Calculated properties

With MGGAC, we obtain for a neutral Mn-on-Mg antisite in Mg3MnN3 (No. 143) (calculated in a cell of 42 atoms) a net spin moment of the cell of 5 μB and a largest spin moment on one atom of 4.009 μB.
Calculations on a 2D form of As2SSe2 (No. 166) (N = 2 layers) with HSEsol yield an electron affinity of 4.5 eV.
Calculations on the (100) surface of CaO2 (Pna21) (3.5 Å film) with PBEsol yield an ionization energy of 5.3 eV.
With r²SCAN, we obtain for a (11-20) slab of MgPb3S4 (No. 166) (6.1 Å thick film) an electron affinity of 4.2 eV.
With BEEF-vdW, we obtain for a 2D form of NiBi2F8 (No. 12) (1-layer-thick film) (remark: not the ground state) an electron affinity of 6.4 eV.
Calculations on a neutral Au monovacancy in HfAuAg (No. 107) (27-atom supercell, elemental reference states) with SevenNet-0 (machine-learned potential) yield a formation energy of 2.1 eV.
Calculations on 1T-PdSe2 (P-3m1) with PBEsol yield a volume of 19 Å³/atom. Measurements on PdSe2 (Pbca) find a volume of 21.20 Å³/atom (diffraction).
With PBEsol, we obtain for a neutral Zn-on-Ni antisite in NiZnAs (No. 129) (calculated in a cell of 24 atoms) a density of states within about 0.4 eV of the Fermi level of 0.369 states/eV per atom.